- cubic K2Te [Fm-3m]: GGA-PBEsol Poisson's ratio (Hill average) 0.291, longitudinal speed of sound in a polycrystal 3.023 km/s, transverse speed of sound in a polycrystal 1.640 km/s, elastic Debye temperature 154.3 K
- half-Heusler ScPdSb: GGA-PBEsol Poisson's ratio (Hill average) 0.301, longitudinal speed of sound in a polycrystal 4.971 km/s, transverse speed of sound in a polycrystal 2.652 km/s, elastic Debye temperature 320.9 K
- L12 CuAu3, with the lattice vectors of LiAu3: GGA-PBEsol Poisson's ratio (Hill average) 0.403, longitudinal speed of sound in a polycrystal 3.518 km/s, transverse speed of sound in a polycrystal 1.418 km/s, elastic Debye temperature 190.6 K
- L12 YAl3 [Pm-3m]: r²SCAN Poisson's ratio (Hill average) 0.170, longitudinal speed of sound in a polycrystal 6.848 km/s, transverse speed of sound in a polycrystal 4.319 km/s, elastic Debye temperature 529.2 K
- TiNbCu2 [Pmmm]: GGA-PBEsol Poisson's ratio (Hill average) 0.350, longitudinal speed of sound in a polycrystal 5.412 km/s, transverse speed of sound in a polycrystal 2.600 km/s, elastic Debye temperature 360.6 K
- cubic WRuSi [F-43m]: GGA-PBEsol Poisson's ratio (Hill average) 0.343, longitudinal speed of sound in a polycrystal 5.756 km/s, transverse speed of sound in a polycrystal 2.816 km/s, elastic Debye temperature 373.4 K
- rock-salt CaS [Fm-3m]: GGA-PBE Poisson's ratio (Hill average) 0.220, longitudinal speed of sound in a polycrystal 6.528 km/s, transverse speed of sound in a polycrystal 3.913 km/s, elastic Debye temperature 451.4 K
- pyrite FeS2 [Pa-3], at p = 20 GPa: GGA-PBEsol Poisson's ratio (Hill average) 0.221, longitudinal speed of sound in a polycrystal 9.527 km/s, transverse speed of sound in a polycrystal 5.700 km/s, elastic Debye temperature 831.0 K; vs observed: FeS2 (Pa-3) at ambient pressure: Debye temperature = 630 K (representative value); FeS2 (pyrite, Pa-3) at ambient pressure: Poisson's ratio = 0.16, longitudinal speed of sound = 7910 m/s, transverse speed of sound = 5.18 km/s
- tetragonal B2NP [I-42d], +0.5% equibiaxial strain in (110): GGA-PBEsol Poisson's ratio (Hill average) 0.141, longitudinal speed of sound in a polycrystal 12.83 km/s, transverse speed of sound in a polycrystal 8.292 km/s, elastic Debye temperature 1324 K
- rock-salt CsH [Fm-3m]: GGA-PBE Poisson's ratio (Hill average) 0.199, longitudinal speed of sound in a polycrystal 2.331 km/s, transverse speed of sound in a polycrystal 1.429 km/s, elastic Debye temperature 146.1 K
- orthorhombic PtAg3 [Pmmm]: GGA-PBEsol Poisson's ratio (Hill average) 0.368, longitudinal speed of sound in a polycrystal 3.986 km/s, transverse speed of sound in a polycrystal 1.824 km/s, elastic Debye temperature 242.3 K
- antiperovskite Lu3InN [Pm-3m]: GGA-PBEsol Poisson's ratio (Hill average) 0.198, longitudinal speed of sound in a polycrystal 4.358 km/s, transverse speed of sound in a polycrystal 2.673 km/s, elastic Debye temperature 324.8 K
- B3 BeSe: GGA-PBEsol Poisson's ratio (Hill average) 0.225, longitudinal speed of sound in a polycrystal 5.915 km/s, transverse speed of sound in a polycrystal 3.524 km/s, elastic Debye temperature 452.6 K
- fluorite-type PbF2: GGA-PBEsol Poisson's ratio (Hill average) 0.359, longitudinal speed of sound in a polycrystal 3.709 km/s, transverse speed of sound in a polycrystal 1.742 km/s, elastic Debye temperature 226.7 K; vs observed: Poisson's ratio = 0.334 (fluorite, single crystal, 298 K, Hill average of single-crystal constants, resonance), longitudinal speed of sound = 3.431 km/s (fluorite, 300 K, Hill average of single-crystal elastic constants, ultrasonic pulse), transverse speed of sound = 1.717 km/s (fluorite, 300 K, Hill average of single-crystal elastic constants, ultrasonic pulse), Debye temperature = 221.2 K (fluorite, single crystal, 300 K, from elastic constants, from Hill average velocities, ultrasonic pulse)
- antifluorite Rb2Se: r²SCAN Poisson's ratio (Hill average) 0.308, longitudinal speed of sound in a polycrystal 2.759 km/s, transverse speed of sound in a polycrystal 1.452 km/s, elastic Debye temperature 137.5 K
- monoclinic TiMo3 [P2/m]: GGA-PBEsol Poisson's ratio (Hill average) 0.331, longitudinal speed of sound in a polycrystal 6.234 km/s, transverse speed of sound in a polycrystal 3.133 km/s, elastic Debye temperature 421.8 K
- cubic Ta3InC [Pm-3m]: LDA Poisson's ratio (Hill average) 0.455, longitudinal speed of sound in a polycrystal 4.198 km/s, transverse speed of sound in a polycrystal 1.208 km/s, elastic Debye temperature 164.2 K
- antifluorite Rb2S, at p = 8 GPa: GGA-PBEsol Poisson's ratio (Hill average) 0.449, longitudinal speed of sound in a polycrystal 3.791 km/s, transverse speed of sound in a polycrystal 1.154 km/s, elastic Debye temperature 127.3 K
- rock-salt SrO: LDA Poisson's ratio (Hill average) 0.246, longitudinal speed of sound in a polycrystal 5.997 km/s, transverse speed of sound in a polycrystal 3.482 km/s, elastic Debye temperature 454.1 K; vs observed: Poisson's ratio = 0.21 (cubic, 293 K, polycrystal average from single-crystal data), longitudinal speed of sound = 5.674 km/s (300 K, Hill average of single-crystal elastic constants), transverse speed of sound = 3.49 km/s (240 K, Hill average of single-crystal elastic constants), Debye temperature = 437.8 K (rock salt, 298 K, from elastic constants, Hill average of single-crystal elastic constants, ultrasonic pulse)
- B2 ScCu [Pm-3m]: PET-OMAD-S (machine-learned potential) Poisson's ratio (Hill average) 0.304, longitudinal speed of sound in a polycrystal 5.152 km/s, transverse speed of sound in a polycrystal 2.734 km/s, elastic Debye temperature 357.1 K
- KH [Fm-3m]: PET-OMAD-S (machine-learned potential) Poisson's ratio (Hill average) 0.195, longitudinal speed of sound in a polycrystal 4.338 km/s, transverse speed of sound in a polycrystal 2.670 km/s, elastic Debye temperature 312.9 K
- CsCl-type CsBr [Pm-3m]: PET-OMAD-S (machine-learned potential) Poisson's ratio (Hill average) 0.254, longitudinal speed of sound in a polycrystal 2.434 km/s, transverse speed of sound in a polycrystal 1.398 km/s, elastic Debye temperature 137.4 K; vs observed: Poisson's ratio = 0.26 (cubic, 293 K, polycrystal average from single-crystal data), longitudinal speed of sound = 2.478 km/s (CsCl type, single crystal, 298 K, Hill average of single-crystal constants, ultrasonic pulse), transverse speed of sound = 1.408 km/s (CsCl type, single crystal, 298 K, Hill average of single-crystal constants, ultrasonic pulse), Debye temperature = 119 K
- B1 MgO: GGA-PBEsol Poisson's ratio (Hill average) 0.187, longitudinal speed of sound in a polycrystal 9.608 km/s, transverse speed of sound in a polycrystal 5.963 km/s, elastic Debye temperature 929.8 K; vs observed: Poisson's ratio = 0.175 (cubic, 293 K, polycrystal average from single-crystal data), longitudinal speed of sound = 9.709 km/s (rock salt, 293 K, Hill average of single-crystal constants, resonance), transverse speed of sound = 6.05 km/s (298 K), Debye temperature = 950 K (from elastic constants, approximate value)
- NaCl-type KBr, at p = 6 GPa: GGA-PBE Poisson's ratio (Hill average) 0.370; vs observed: KBr (Fm-3m) at ambient pressure: Poisson's ratio = 0.28 (polycrystal, 298 K)
- cubic HgGa2 [Fm-3m]: GGA-PBEsol Poisson's ratio (Hill average) 0.470, longitudinal speed of sound in a polycrystal 2.540 km/s, transverse speed of sound in a polycrystal 0.606 km/s, elastic Debye temperature 73.77 K
- δ-HAlO2 [Pmn2_1], +1.5% equibiaxial strain in (001): GGA-PBEsol Poisson's ratio (Hill average) 0.161, longitudinal speed of sound in a polycrystal 10.01 km/s, transverse speed of sound in a polycrystal 6.362 km/s, elastic Debye temperature 1082 K; vs observed: unstrained HAlO2 (Pmn21): longitudinal speed of sound = 10.04 km/s (single crystal, 295 K, Brillouin scattering), transverse speed of sound = 6.41 km/s (single crystal, 295 K, Brillouin scattering)
- Ag [Fm-3m]: GGA-PBEsol Poisson's ratio (Hill average) 0.364, longitudinal speed of sound in a polycrystal 3.935 km/s, transverse speed of sound in a polycrystal 1.819 km/s, elastic Debye temperature 239.0 K; vs observed: Poisson's ratio = 0.38 (bulk), longitudinal speed of sound = 3.65 km/s (isotropic), transverse speed of sound = 1610 m/s, or 1.61 km/s (298 K), Debye temperature = 215 K (representative value)
- zinc-blende GaP: PET-OMAD-S (machine-learned potential) Poisson's ratio (Hill average) 0.259, longitudinal speed of sound in a polycrystal 5.771 km/s, transverse speed of sound in a polycrystal 3.291 km/s, elastic Debye temperature 400.4 K; vs observed: Poisson's ratio = 0.31 (single crystal), longitudinal speed of sound = 6.3 km/s, transverse speed of sound = 3.75 km/s, Debye temperature = 456 K (zincblende)
- sphalerite ZnSe: GGA-PBEsol Poisson's ratio (Hill average) 0.308, longitudinal speed of sound in a polycrystal 4.405 km/s, transverse speed of sound in a polycrystal 2.321 km/s, elastic Debye temperature 274.1 K; vs observed: Poisson's ratio = 0.28 (zinc blende), longitudinal speed of sound = 4.27 km/s (298 K), transverse speed of sound = 2.46 km/s, Debye temperature = 271 K (zincblende, calorimetric, low-temperature limit)
- antifluorite Li2S [Fm-3m], at p = 20 GPa: GGA-PBEsol Poisson's ratio (Hill average) 0.320, longitudinal speed of sound in a polycrystal 8.765 km/s, transverse speed of sound in a polycrystal 4.511 km/s, elastic Debye temperature 667.9 K
- cubic antiperovskite La3AlN, with the lattice vectors of La3InN: r²SCAN Poisson's ratio (Hill average) 0.221, longitudinal speed of sound in a polycrystal 4.650 km/s, transverse speed of sound in a polycrystal 2.782 km/s, elastic Debye temperature 305.0 K
- half-Heusler MgNiSb: GGA-PBEsol Poisson's ratio (Hill average) 0.290, longitudinal speed of sound in a polycrystal 4.958 km/s, transverse speed of sound in a polycrystal 2.697 km/s, elastic Debye temperature 341.1 K